Experiment gives Ti (P63/mmc) a C44 of 46.7 GPa (hcp), a Poisson's ratio of 0.321 (isotropic), a longitudinal speed of sound of 6.1 km/s (isotropic), a transverse speed of sound of 3.12 km/s (at room temperature) and a Debye temperature of 425 K (hcp, calorimetric, low-temperature limit, critically evaluated). PET-OMat-S (machine-learned potential) predicts that α-Ti has an elastic constant C44 of 48.23 GPa, a Poisson's ratio (Hill average) of 0.265, a longitudinal speed of sound in a polycrystal of 6.400 km/s, a transverse speed of sound in a polycrystal of 3.622 km/s and an elastic Debye temperature of 463.3 K.
PET-MAD-S 1.6 (machine-learned potential) predicts that BAlN2 (space group P-4m2) has an elastic constant C44 of 218.9 GPa.
MACE-MPA-0 (machine-learned potential) predicts that Mn3Fe3Sn2 (space group P-6m2) has an elastic constant C44 of 38.80 GPa, a Poisson's ratio (Hill average) of 0.251, a longitudinal speed of sound in a polycrystal of 3.997 km/s, a transverse speed of sound in a polycrystal of 2.306 km/s and an elastic Debye temperature of 313.5 K.
Experiment gives ZrO2 (P42/nmc) a Poisson's ratio of 0.31 (tetragonal, TZP ceramic). DFT (PBE) predicts that ZrO₂ (space group P4₂/nmc, no. 137) has an elastic constant C44 of 11.98 GPa and a Poisson's ratio (Hill average) of 0.361.